With DFT-PBE, we obtain for cubic strontium titanate ([111] axis strained uniaxially by -1.5%) a directionally averaged hole effective mass (harmonic mean) of 1.186 m_0, an E_strained − E_unstrained of 2.485 meV/atom and a uniaxial stress (tension positive) of -4.163 GPa.
With rigid-ion Morse (force field), we obtain for SnGeSi2O8 (P3, no. 143) a volume per atom of 19.9 Å³ per atom.
With r²SCAN+D3(BJ), we obtain for β-quartz GeO2 (P6222) (at 8 GPa) a calculated bandgap energy of 4.22 eV. Measurements on GeO2 (rutile, P42/mnm) at ambient pressure find a band gap of 4.6 eV (single crystal, spectroscopic ellipsometry).
With PET-OMat-S (machine-learned potential), we obtain for ordered Sn0.5Ge0.25Si0.25 (P3m1, no. 156) (under 4.5 GPa pressure) a lowest ω_opt(Γ) (< 0 if imaginary) of 33.36 cm-1.
Calculations on NaLiV4O8 (F-43m, no. 216) (using the NaLiTi4O8 cell parameters) with DFT-PBE yield a mean NN distance of 2.025 Å and a mean bond length between the V site and its 6 nearest neighbours of 2.016 Å.
Calculations on In2GaAlO6 (R3, no. 146) (+2% biaxial strain parallel to (0001)) with RPBE yield a volume per atom of 11.8 Å³ per atom.
With DFT-PBE, we obtain for Sr2ZrSnO6 (P4/mbm, no. 127) a volume per atom of 13.9 Å³ per atom.
With GW (G0W0@PBE), we obtain for ordered MoSe0.5Te1.5 (P3m1, no. 156) ([0001] axis strained uniaxially by -2%) a calculated bandgap energy of 0.81 eV.
Calculations on a 2D sheet of zirconium ditelluride with DFT-PBEsol (remark: without LO-TO splitting) yield a highest-frequency Γ mode without LO–TO splitting of 217 cm-1.
Calculations on InBPSb (R3m, no. 160) with r²SCAN0 yield a calculated min. direct gap of 1.929 eV.
With PET-OMat-S (machine-learned potential), we obtain for Au4Al5Zn3 (P-42m, no. 111) a K0 of 87 GPa.
Calculations on Mg2PtLi (P63/mmc) (on the lattice of Mg2PtPb) with DFT (LDA) yield a density of electronic states g(E) within roughly 0.2 eV on either side of the Fermi level of 0.401 states/eV per atom.
With DFT-PBE, we obtain for alpha′-Ag3In (under 20 GPa pressure) an average Fermi velocity of 13.04 10⁵ m/s.
Calculations on Dy2Mn6P5 (I4/mmm, no. 139) with DFT-PBE yield a volume per atom of 14.1 Å³ per atom.
With WC, we obtain for ordered In0.5Al0.5Sb (P-4m2, no. 115) (under 8 GPa pressure) (remark: without LO-TO splitting) a highest-frequency Γ mode without LO–TO splitting of 353 cm-1.
With PET-OMat-S (machine-learned potential), we obtain for silicon carbide (P63/mmc, no. 194) a relative energy vs. the P63mc polymorph of 786.2 meV/atom.